{"formula": "HfSTe", "case": "2D slab", "xc": "GGA-PBE", "electronic DOS in a window of about ±0.2 eV centered on the Fermi energy [states/eV per atom]": 0.237}
{"formula": "cubic ThSi2", "sg": "Fm-3m", "lab value": "ThSi2 (P6/mmm): volume = 20.38 Å³/atom (diffraction)", "xc": "PET-OMat-S (machine-learned potential)", "volume per atom [Å³/atom]": 26.2}
{"formula": "cubic Hf3NbSe8", "sg": "Pm-3m", "case": "at 4.5 gigapascals", "xc": "WC", "remark": "doubtful: the average over energy may be far from the value at the Fermi level itself, and can even change the other way", "electronic DOS in a window of about ±0.4 eV centered on the Fermi energy [states/eV per atom]": 0.607}
{"formula": "hexagonal MgCd2S3", "sg": "P63mc", "case": "+2% isotropic strain within the (10-10) plane", "xc": "LDA", "calculated direct gap Eg,dir [eV]": 1.141}
{"formula": "WNbO4", "sg": "Cmmm", "xc": "rev-vdW-DF2", "volume per atom [Å³/atom]": 11.6}
{"formula": "tetragonal La2RuAlO6", "sg": "P4/mmm", "xc": "GGA-PBEsol", "mass per unit volume [g/cm3]": 7.284, "average nearest-neighbour interatomic distance [Å]": 2.061, "a [Å]": 3.853, "lattice parameter c [Å]": 7.709, "average of the 6 shortest interatomic distances from the Ru site [Å]": 1.952}
{"formula": "LaPtSn", "sg": "P-62m", "xc": "GGA-PBEsol", "calculated band gap [eV]": 0.00}
{"formula": "orthorhombic MnZnTiO4", "sg": "Imma", "case": "+1.5% uniaxial deformation along [001], cell otherwise fixed", "xc": "LDA", "total magnetic moment per atom [μ_B/atom]": 0.70}
{"formula": "rhombohedral AuScO2", "sg": "R-3m", "xc": "PET-OMAD-S (machine-learned potential)", "arithmetic mean of the Voigt and Reuss shear moduli [GPa]": 38.44, "E_VRH [GPa]": 106.2, "elastic constant C11 [GPa]": 205.1, "elastic constant C12 [GPa]": 81.40, "elastic constant C13 [GPa]": 115.4, "elastic constant C33 [GPa]": 373.7}
{"formula": "body-centered cubic Ti", "xc": "GGA-PBE", "electronic DOS in a window of about ±0.2 eV centered on the Fermi energy [states/eV per atom]": 2.309, "mean Fermi speed [10⁵ m/s]": 2.937}
{"formula": "alpha-rhombohedral B", "case": "-1.6% isotropic strain within the (10-10) plane", "lab value": "unstrained B (phase not stated): band gap = 1.5 eV (approximate)", "xc": "GW (G0W0@PBE)", "calculated band gap [eV]": 1.85}
{"formula": "tetragonal Ag2PdPbO4", "sg": "I-4m2", "case": "at 1.5 gigapascals", "xc": "GGA-PBEsol", "relative volume variation [%]": -1.619}